Calculated properties

r2SCAN run on rhombohedral In2Pd3Mg2 (#166) finished: V/N = 18.5 Å³ per atom
r2SCAN+rVV10 run on C8H12CuN18O6 (P-1) finished: V/N = 9.5 Å³ per atom; vs expt.: volume 9.85 Å³/atom (100 K, diffraction)
r2SCAN run on Sr3Mg2Ag4 (C2/m) finished: V/N = 28.0 Å³ per atom
r2SCAN run on tetragonal Al2PdTi (#123) finished: V/N = 15.2 Å³ per atom
r2SCAN run on tetragonal AlAgZr2 (#123) finished: V/N = 19.4 Å³ per atom
r2SCAN+rVV10 run on Sr4Rh (Cmmm) finished: V/N = 44.0 Å³ per atom
r2SCAN+rVV10 run on tetragonal MnZn4Te4Se (#82) finished: V/N = 27.4 Å³ per atom
r2SCAN run on orthorhombic AlMnZr (#74) finished: V/N = 17.4 Å³ per atom
r2SCAN run on cubic IrLaRa2O6 (#225) finished: V/N = 16.2 Å³ per atom
r2SCAN+rVV10 run on rhombohedral beryllium telluride (#166) finished: V/N = 23.5 Å³ per atom
r2SCAN run on AgAu5Zn8 (I-4) finished: V/N = 16.4 Å³ per atom
r2SCAN+rVV10 run on monoclinic ZrSbSe4 (#12) finished: V/N = 26.8 Å³ per atom
r2SCAN+rVV10 run on hexagonal LaLiTe (#187) finished: V/N = 25.4 Å³ per atom
r2SCAN+rVV10 run on triclinic C13H14N2O4 (#2) finished: V/N = 9.3 Å³ per atom
r2SCAN+rVV10 run on monoclinic SnGaBrCl2 (#11) finished: V/N = 32.5 Å³ per atom
r2SCAN run on orthorhombic ZrInLiS4 (#74) finished: V/N = 22.1 Å³ per atom
r2SCAN run on orthorhombic NpTm2N4 (#55) finished: V/N = 13.4 Å³ per atom
r2SCAN run on Ti2Ru3Ge (Cmmm) finished: V/N = 14.0 Å³ per atom
r2SCAN run on tetragonal AlPdZr4 (#97) finished: V/N = 20.5 Å³ per atom
r2SCAN run on Sc2Hf2Ag (I4/mmm) finished: V/N = 21.9 Å³ per atom
r2SCAN+U run on monoclinic Pu3AgK4O12 (#12) finished: V/N = 15.6 Å³ per atom
r2SCAN+U run on orthorhombic V2O6As (#19) finished: V/N = 11.1 Å³ per atom
r2SCAN run on triclinic AgSrP3O9 (#2) finished: V/N = 13.5 Å³ per atom
r2SCAN+U run on Tl2MgFeF6 (Immm) finished: V/N = 14.1 Å³ per atom